With r2SCAN+rVV10, we obtain for Li3PbTe in R-3m, #166 an atomic volume of 24.0 Å³ per atom.

With r²SCAN, we obtain for Rb6Ba2CaI12 in R-3 a density of 3.87 g/cm3, an energy above the convex hull of competing phases of 28 meV atom⁻¹ and a cohesion energy of 3.06 eV/atom.

Calculations on GeNiO6W in P21/c, #14 with r2SCAN+U (remark: the magnetic order is undecided) yield a largest local moment of 1.69 μB, a saturation magnetization of 0.00 T and an energy advantage of parallel spin alignment over the best alternative arrangement of 0.0 meV per magnetic atom.

With r2SCANh, we obtain for BeMgS2 in P3m1, #156 a net magnetization of 0.00 μB/atom.

With r²SCAN, we obtain for CoPd8Sc2Ti in P4/mmm, #123 a bulk modulus of 164 GPa.

With r²SCAN, we obtain for AgO6ScTe2 in P-3, #147 an atomic volume of 17.6 Å³ per atom.

Calculations on alpha-P4S5 with r2SCAN+rVV10 yield a shear modulus μ of 8 GPa and a Young's modulus of 19 GPa.

With r²SCAN, we obtain for ordered Hf0.5Zr1.5C in P-3m1, #164 a net magnetization of 0.00 μB/atom.

Calculations on OTl2Y in P4/nmm, #129 with r²SCAN yield an atomic volume of 22.2 Å³ per atom.

With r2SCAN+rVV10, we obtain for As3AuSiSn2 in Pc, #7 an atomic volume of 23.1 Å³ per atom.

Calculations on Fe10Ga4GeV5 in I4/m, #87 (double counting: fixed, bands: pbesol, kelvin: 600) with PBEsol+DMFT at 600 K with a fixed double counting yield a percentage of magnetic-ion-derived states at the poorer edge of the DMFT gap E_g, reported as 0 if E_g is zero or set by a wide band of 0.00 % and an average long-lived magnetic moment of the Fe atoms from DMFT of 0.32 μB.

With r²SCAN, we obtain for Cu2Mn3Se4 in P-43m, #215 a net magnetization of 0.00 μB/atom.

Calculations on Br2Fe in Pbcn, #60 with r2SCAN+U+rVV10 yield a calculated smallest direct gap of 2.93 eV.

With r²SCAN, we obtain for CoTe in F-43m, #216 a net magnetization of 0.00 μB/atom.

With HSE06, we obtain for TlBiTe2 in R-3m (carriers: electrons) a smallest vertical energy difference, up to 5 eV, between the electron band and the next band near the conduction band edge in HSE06 of 1.27 eV.

Calculations on Re4OsC in Pmm2 with r²SCAN yield a density of 20.15 g/cm3, an energy above the convex hull of competing phases of 23 meV atom⁻¹, a cohesion energy of 7.71 eV/atom and a Fermi-level density of states of 0.52 per eV per atom.

Calculations on NdFeO3 in Pnma with r2SCAN+U (remark: 4f moments left out) yield a net magnetization of 0.00 μB/atom.

Calculations on N6W3Zr2 in P63/mcm, #193 with r2SCAN+rVV10 yield a ΔH_f of -1.08 eV/atom.

With PBEsol+DMFT at 600 K with a fixed double counting, we obtain for HfRu3 in Pm-3m (double counting: fixed, bands: pbesol, kelvin: 600) a percentage of magnetic-ion-derived states at the poorer edge of the DMFT gap E_g, reported as 0 if E_g is zero or set by a wide band of 0.00 %.

With r2SCAN+rVV10, we obtain for NbPdS3 in Pm, #6 (remark: the magnetic order is undecided) a net magnetization of 0.03 μB/atom.

With r2SCAN, quasi-harmonic to first order, we obtain for AgCuAl2S4 in I-4 a c-axis CTE at 300 K (r2SCAN) of 0.3 ppm/K.

Calculations on Ga2RhV in P4/nmm, #129 with r²SCAN yield a largest local moment of 1.12 μB, a saturation magnetization of 0.00 T, an abs((N_↑ − N_↓)/(N_↑ + N_↓)) at E_F of 0.00 % and an energy advantage of parallel spin alignment over the best alternative arrangement of -11 meV per magnetic atom.

Calculations on Cr2S4V3 in Cm, #8 with r²SCAN yield an atomic volume of 16.0 Å³ per atom.

Calculations on CuLi2O2 in Immm, #71 with r2SCAN+U+rVV10 yield a ΔH_f of -1.60 eV/atom. When it is measured, the formation enthalpy is -778.2 kJ/mol, or -1.613 eV/atom (powder, 298 K, oxide melt drop solution calorimetry).

With r2SCAN+U, we obtain for ZnPdV2O6 in C2/m an atomic volume of 13.2 Å³ per atom.

Calculations on Fe2NiSe3 in R-3c, #167 with r2SCAN+rVV10 yield a net magnetization of 0.00 μB/atom.

Calculations on BaF5Tl in P212121, #19 (gap: HSE06, wavelength: 589, thickness: 500) with r2SCAN+rVV10 yield a calculated Kane energy E_P of the lowest direct interband transition of 0.47 eV.

With r²SCAN, we obtain for NiB3 in P21 a density of 4.79 g/cm3, an energy above the convex hull of competing phases of 87 meV atom⁻¹, a cohesion energy of 5.84 eV/atom and a Fermi-level density of states of 0.28 per eV per atom.

Calculations on Au2CSe in P1, #1 with r2SCAN+rVV10 yield a density of 10.25 g/cm3, an energy above the convex hull of competing phases of 80 meV atom⁻¹, a cohesion energy of 4.47 eV/atom and a Fermi-level density of states of 0.12 per eV per atom.

Calculations on Fe6InO18Rh5 in P-31m, #162 with r2SCAN+U yield a bulk modulus of 209 GPa.

With r²SCAN, we obtain for BCo2Pt in Cmcm, #63 a bulk modulus of 244 GPa.

Calculations on CaMgFeTe3 in P-1 with r²SCAN yield a net magnetization of 0.00 μB/atom.